With MACE-MPA-0 (machine-learned potential), we obtain for KHSO3 (space group P-1) (remark: without LO-TO splitting) a highest optical phonon frequency at Γ of 3094 cm-1.

Calculations on TiZr₂TaN₂ (space group Amm2, no. 38) with PET-OMat-S (machine-learned potential) (remark: without LO-TO splitting) yield a highest optical phonon frequency at Γ of 558 cm-1.

With PET-OMat-S (machine-learned potential), we obtain for ZnAg₂GeSe₂Te₂ (space group C2, no. 5) (remark: without LO-TO splitting) a highest optical phonon frequency at Γ of 233 cm-1.

Calculations on Hf2MoCo6Al3 (space group P4/mmm) with MACE-MPA-0 (machine-learned potential) (remark: doubtful: it relaxed to a cell whose proportions differ from the given one's by over 8%; without LO-TO splitting) yield a highest optical phonon frequency at Γ of 328 cm-1.

With WC, we obtain for TiMgBr₆ (space group R-3, no. 148) (remark: without LO-TO splitting) a highest optical phonon frequency at Γ of 267 cm-1.

With DFT-PBEsol, we obtain for Cs2AgBiBr6 (space group Fm-3m) (+2.4% biaxial strain in the (001) plane) (remark: without LO-TO splitting) a highest optical phonon frequency at Γ of 171 cm-1. Experiment gives unstrained Cs2AgBiBr6 (Fm-3m) a highest zone-centre phonon of 177.3 cm⁻¹ (single crystal, multi-wavelength Raman spectroscopy).

With PET-OMat-S (machine-learned potential), we obtain for Tl₂Hf₅N₃ (space group R-3m, no. 166) (remark: without LO-TO splitting) a highest optical phonon frequency at Γ of 516 cm-1.

Calculations on Zn₂Au₇ (space group P-31m, no. 162) with SevenNet-l3i5 (machine-learned potential) (remark: without LO-TO splitting) yield a highest optical phonon frequency at Γ of 176 cm-1.

With MACE-MPA-0 (machine-learned potential), we obtain for PdS (space group P6₃/mmc, no. 194) (ε_biax = +2% in the (0001) plane) (remark: without LO-TO splitting) a highest optical phonon frequency at Γ of 197 cm-1. Measurements on unstrained PdS (tetragonal PdS, P42/m) find a highest zone-centre phonon of 400.1 cm⁻¹ (ceramic, 10 K, Raman scattering).

Calculations on AuAgPd₂W₂ (space group Imma, no. 74) with MACE-MPA-0 (machine-learned potential) (remark: without LO-TO splitting) yield a highest optical phonon frequency at Γ of 175 cm-1.

Calculations on AlFe₃B₄ (space group Pmmm, no. 47) with PET-OMat-S (machine-learned potential) (remark: without LO-TO splitting) yield a highest optical phonon frequency at Γ of 873 cm-1.

Calculations on ZnAu₂PdY₄ (space group R-3m, no. 166) with DFT-PBEsol (remark: without LO-TO splitting) yield a highest optical phonon frequency at Γ of 164 cm-1.

Calculations on C₄H₅BrN₂O (space group P-1, no. 2) (at 1 GPa) with PET-MAD-S 1.6+D3(BJ) (machine-learned potential) (remark: without LO-TO splitting) yield a highest optical phonon frequency at Γ of 3615 cm-1.

Calculations on CdLaPO (space group R-3m, no. 166) with MACE-MPA-0 (machine-learned potential) (remark: without LO-TO splitting) yield a highest optical phonon frequency at Γ of 426 cm-1.

With SevenNet-l3i5+D3(BJ) (machine-learned potential), we obtain for SnHfSi₂O₈ (space group I-4m2, no. 119) (remark: without LO-TO splitting) a highest optical phonon frequency at Γ of 989 cm-1.

With DFT-PBEsol, we obtain for AlWS₄ (space group Cmmm, no. 65) (remark: without LO-TO splitting) a highest optical phonon frequency at Γ of 437 cm-1.

Calculations on Ta4VMn5 (space group P4/mmm) with hybrid DFT (HSE06) (remark: without LO-TO splitting) yield a highest optical phonon frequency at Γ of 374 cm-1.

Calculations on MnFe5Al4 (space group P4/mmm) with MACE-MPA-0 (machine-learned potential) (remark: without LO-TO splitting) yield a highest optical phonon frequency at Γ of 304 cm-1.

Calculations on Mg₃HgS₄ (space group R3m, no. 160) with PET-OMat-S (machine-learned potential) (remark: without LO-TO splitting) yield a highest optical phonon frequency at Γ of 378 cm-1.

With PET-OMat-S (machine-learned potential), we obtain for Cr3NiAl4 (space group P4/mmm) (remark: without LO-TO splitting) a highest optical phonon frequency at Γ of 342 cm-1.

With SevenNet-0 (machine-learned potential), we obtain for BeCdZn2TeSe3 (space group Pm) (remark: without LO-TO splitting) a highest optical phonon frequency at Γ of 505 cm-1.

Calculations on BaGeV₂O₈ (space group P-3m1, no. 164) with CHGNet 0.3.0 (machine-learned potential) (remark: without LO-TO splitting) yield a highest optical phonon frequency at Γ of 901 cm-1.

With PET-OMat-S (machine-learned potential), we obtain for Mn₂SrF₆ (space group P-31m, no. 162) (remark: without LO-TO splitting) a highest optical phonon frequency at Γ of 401 cm-1.

Calculations on COS (space group R3m, no. 160) (at 0.5 GPa) with HSE06+D3 (remark: without LO-TO splitting) yield a highest optical phonon frequency at Γ of 2100 cm-1. Experiment gives COS (R3m) a highest zone-centre phonon of 2004 cm⁻¹ (film, 65 K, infrared transmission at normal incidence).